First-principles data

## HfZr2S5Se (P3m1)
r2SCAN+D3(BJ) results
remark: without LO-TO splitting
highest Γ-point phonon frequency: 349 cm⁻¹

## orthorhombic Hf2V2CN2 (Imm2)
MACE-MPA-0 (machine-learned potential) results
V/N: 11.9 Å^3/atom

## trigonal ordered CsLaS0.5Se1.5 (P3m1)
GGA-PBEsol results
conduction-band effective mass: 0.59 mₑ

## ScNbGa (P4/nmm)
r²SCAN results
density of states within about 0.2 eV of the Fermi energy: 0.449 states/eV per atom
free-carrier plasma energy averaged over all directions: 3.828 eV
unscreened plasma energy in the basal plane: 4.623 eV
c-axis unscreened plasma energy: 1.098 eV
direction-averaged ρλ: 20.38 10⁻¹⁶ Ω m²
ρλ figure of merit for basal-plane transport: 14.11 10⁻¹⁶ Ω m²

## monoclinic ordered Ba0.5Ca0.5AuBi (C2/m)
HSE12s results
computed electronic band gap: 0.00 eV

## Mg2SiSe4 (Fd-3m)
optB88-vdW results
B0: 62 GPa

## monoclinic Ga3AlN3Sb (Cm), biaxially strained by -2.4% in the (001) plane
GGA-PBEsol results
remark: without LO-TO splitting
highest Γ-point phonon frequency: 604 cm⁻¹

## hexagonal PtPb (P6_3/mmc)
GGA-PBEsol results
V/N: 21.9 Å^3/atom
observed: volume 21.49 Å³/atom (diffraction)

## Hf2Sn3S10 (P-3m1)
MACE-MPA-0+D3(BJ) (machine-learned potential) results
C44: 11.87 GPa
Poisson's ratio νH in the Hill approximation: 0.246

## rhombohedral SnAs2Te4 (R-3m)
r2SCAN+rVV10 results
computed direct band gap: 0.278 eV

## cubic Ba2ZrGeO6 (Fm-3m)
GGA-PBEsol results
polycrystalline shear modulus in the Voigt-Reuss-Hill approximation: 103.3 GPa
Young's modulus (Voigt–Reuss–Hill average): 258.1 GPa
C11: 292.0 GPa
C12: 111.3 GPa
C44: 113.0 GPa

## orthorhombic CaSeO4 (Pmn2_1)
GGA-PBEsol results
E_f: -1.70 eV/atom
observed: CaSeO4 (phase not stated): formation enthalpy -1120 kJ/mol